Compound; Space group; System; expt.; Method; Computed smallest direct gap [eV]
quartz (SiO2); No. 154; (0001) in-plane biaxial strain of +1%, no out-of-plane cell relaxation; unstrained SiO2 (P42/mnm): optical gap 8.75 eV (single crystal, 290 K, optical absorption threshold); PBEsol; 5.995